PW91 predicts that GeSi₅ [P3m1] has a theoretical energy band gap of 0.58 eV.
Experiment gives BiOBr (P4/nmm) a band gap of 2.7 eV. HSE06@PBE predicts that tetragonal BiOBr [P4/nmm] has a theoretical energy band gap of 3.03 eV.
In the lab, bulk MgSiO3 (enstatite, Pbca) shows a band gap of 8.8 eV (300 K, normal-incidence specular reflectance). HSE06@PBE gives the (100) face of MgSiO₃ [C2/m] (6.2 Å film) a theoretical energy band gap of 6.70 eV.
As measured, HfS2 (P-3m1) has a band gap of 1.96 eV (n-type). rVV10 predicts that a free-standing 2D crystal of CdI2-type HfS₂ (3 layers) has a theoretical energy band gap of 1.25 eV.
PBE0@PBE gives the (001) face of NaKTe [Pnma] (4.7 Å film) a theoretical energy band gap of 3.20 eV.
When bulk InTe (I4/mcm) is measured, the band gap is 0.22 eV (polycrystal, optical absorption). PW91 predicts that the (100) face of InTe [C2/m] (11.5 Å film) has a theoretical energy band gap of 0.00 eV.
HSE06@PBE gives the (010) face of ZrGeO₄ [Cmmm] (10.1 Å film) a theoretical energy band gap of 2.47 eV.
PW91 gives Co₄MgCaO₈ [Amm2] a theoretical energy band gap of 0.34 eV.
PBE0 gives Pb₂SrCs₃Cl₉ [P-3m1] a theoretical energy band gap of 4.95 eV.
DFT-r2SCAN predicts that the (110) face of AlCuCoTi [Pmm2] (8.7 Å film) has a theoretical energy band gap of 0.00 eV.
PW91 predicts that CdMgLi₂ [Fm-3m] has a theoretical energy band gap of 0.00 eV.
PBE0@PBE gives MoWO₆ [Pm] a theoretical energy band gap of 3.73 eV.